## hexagonal CoNi₇ (P6̄m2), neutral Bᵢ defect, 24-site supercell, μ_Ni at the Ni-rich limit
MACE-MPA-0 (machine-learned potential) results
defect formation energy: 0.4 eV

## triclinic BaPd₂SnSb (P1̄), Sr_Ba defect, sublattice concentration 1/6
PBEsol results
density of states within about 0.4 eV of the Fermi level: 0.505 states/eV per atom

## Hg2Zn2SeTe3 (R3m), P substituting for Se, 1 in 4
LDA results
remark: doubtful: it includes the strain energy of another functional's geometry
substitution energy: 1.2 eV

## hexagonal BaTiBi₃ (P6₃/mmc)
PET-OMAD-S (machine-learned potential) results
lowest optical phonon at the zone centre (negative if imaginary): 13.06 cm⁻¹

## cubic spinel zinc gallate, W_Zn defect, sublattice concentration 1/4
DD-PBE0 results
remark: doubtful: the moment doesn't fit the electron count, so bands are partly filled on this k-mesh
calculated widest gap near the Fermi level: 3.542 eV
calculated gap between filled and empty levels: 0.000 eV
net spin moment of the cell: 3.75 μB
largest spin moment on one atom: 1.814 μB

## rhombohedral sodium lanthanum titanate (NaLaTi₂O₆) (R3), neutral V_Ti defect (site 1 of 2), supercell size: 40 atoms
PBEsol results
net spin moment of the cell: 4 μB
largest spin moment on one atom: 0.391 μB

## rhombohedral AlNbC₂ (R3̄m), (101̄0) face, 9.0 Å thick film
r2SCAN+SOC results
surface energy: 3.1 J/m²

## tetragonal CaLa₂Bi₉ (P4/mmm), neutral Hᵢ defect, 24-site supercell, all Δμ = 0 relative to the elemental phases
r2SCAN results
defect formation energy: 1.0 eV

## CaTa3O8 (Cm)
PBEsol results
density of states within about 0.4 eV of the Fermi level: 0.260 states/eV per atom

## monoclinic IrRh₂Co₄ (C2/m), (100) face, 8.5 Å thick film
PBEsol results
density of states within about 0.2 eV of the Fermi level: 1.399 states/eV per atom
spin polarisation near the Fermi level: -30.27 %
largest spin moment on one atom: 1.885 μB

## SnAt2 (P63mc), sheet, 1 layer
TASK results
ionization potential: 5.6 eV

## A15 Nb3Al (Pm-3n), Ir substituting for Nb, 1 in 24
HSE06 results
substitution energy: -2.0 eV

## Na2LiCoH6 (P-3m1), (11-20) surface, 7.5 Å film
LDA results
electron affinity: 3.1 eV

## monoclinic MnSe₂O₅ (C2/c), (001) face, 10.2 Å thick film
HSE06 results
electron affinity: 2.6 eV

## Au4AgSn (C2/m), (100) surface, 9.6 Å film
r2SCAN results
calculated band gap: 0.0 eV

## tetragonal LaMnGe (P4/nmm), Sn_Ge defect, sublattice concentration 1/8
PBEsol+DMFT results
largest lasting moment of a d shell in the paramagnet: 3.610 μB
largest instantaneous moment of a d shell: 3.748 μB

## rhombohedral Te₂As₂S (R3̄m), two-dimensional (2D) nanosheet, 1L
HSE06+D3 results
calculated smallest direct gap: 1.466 eV
hole mass (harmonic mean over directions): 0.356 m_e

## rhombohedral Ta₃C₂ (R3̄m)
SCAN+rVV10 results
remark: doubtful: it includes the strain energy of another functional's geometry
energy of formation: -0.6 eV per atom

## tetragonal Fe₃Pt₂Pd (P4/mmm), (101) face, 10.4 Å thick film
PBEsol results
surface energy: 2.4 J/m²

## triclinic Fe₄PdNi₇ (P1̄), (001) face, 6.1 Å thick film
PBEsol results
work function: 5.1 eV

## monoclinic Sc₃Hf₂N₄ (C2/m), (001) face, 13.4 Å thick film
PET-OMAD-S (machine-learned potential) results
surface energy: 1.8 J/m²

## hexagonal Na₃Ba₃PBi₂ (P6̄2m)
r2SCAN+SOC results
remark: doubtful: it includes the strain energy of another functional's geometry
energy of formation: -0.9 eV per atom

## TiRhPdCu (Pmmm), neutral Ti-on-Cu antisite, 32-atom cell, from the pure elements
AM05 results
remark: doubtful: it includes the strain energy of another functional's geometry
defect formation energy: 0.2 eV

## tetragonal dizirconium silicide (Zr₂Si) (I4/mcm), Mo_Si defect, sublattice concentration 1/8
r2SCAN-L results
density of states within about 0.4 eV of the Fermi level: 0.762 states/eV per atom

## trigonal Sc₁₀Ge₃Te₃ (P31m), Al_Ge defect, sublattice concentration 1/9
r2SCAN results
lattice constant a: 8.223 Å
lattice constant c: 5.837 Å
mean distance from the doped site to its 11 nearest neighbours: 3.042 Å
change in volume per atom: 0.428 %

## monoclinic CoFePdNi (P2/m)
PBEsol results
net moment: 1.4 μB per atom
expt.: Fe0.25Co0.25Ni0.25Pd0.25 (alloy, Fm-3m): saturation moment per atom = 1.478 μB (magnetization isotherm at 50 K)

## rhombohedral Al₆Ge₅ (R3̄c), Mg_Al defect, sublattice concentration 1/24
r2SCAN results
lattice constant a: 11.48 Å
lattice constant c: 11.72 Å
mean distance from the doped site to its 5 nearest neighbours: 2.735 Å
change in volume per atom: 0.524 %

## orthorhombic ZrAu₃ (Pmmn), (100) face, 12.0 Å thick film
rev-vdW-DF2 results
work function: 4.9 eV

## orthorhombic La₃YBi₃Sb (Amm2)
r2SCAN results
calculated band gap: 0.0 eV

## orthorhombic Cs₂As₃ (Fmmm)
r2SCAN results
volume: 41 Å³ per atom

## tetragonal La₄Cu₂O (I4/mmm), F_O defect, sublattice concentration 1/5
r2SCAN results
density of states within about 0.4 eV of the Fermi level: 0.767 states/eV per atom

## LaSc2Rh9 (C2/m), (100) surface, 4.2 Å film
WC results
density of states within about 0.2 eV of the Fermi level: 1.383 states/eV per atom